Computed values

Crystal & Space group & System & observed & Functional & Calculated minimum vertical band gap [eV] \\
\hline
ZrSiC2 & P3m1 & - & - & PBE0@PBE & 2.202 \\
monoclinic Li$_{8}$SrCaB$_{4}$O$_{12}$ & P2/m, monoclinic & - & - & HSE06@PBE & 6.259 \\
Cs2Te & Fm-3m & - & Cs2Te (Pnma): band gap = 3.3 eV & PBEsol+SOC & 1.987 \\
tetragonal ordered Hf$_{0.75}$Zr$_{0.25}$Se$_{2}$ & P$\bar{4}$m2, tetragonal & - & - & HSE06@PBE & 1.048 \\
Al3BN4 & P3m1 & at 2 GPa & - & HSE06@PBE & 6.120 \\
monoclinic Al$_{3}$B$_{5}$N$_{8}$ & Cm, monoclinic & +2% [100] uniaxial strain & - & GLLB-SC & 5.636 \\
tetragonal Hg$_{2}$BeS$_{2}$Se & I$\bar{4}$m2, tetragonal & - & - & HSE06 & 1.060 \\
rhombohedral Cs$_{2}$O & R$\bar{3}$m, rhombohedral & +1.5% [0001]/[1$\bar{1}$00] shear strain & unstrained Cs2O (R-3m): smallest direct gap = 2.2 eV (powder, 4.2 K, optical absorption) & PBE0@PBE & 3.040 \\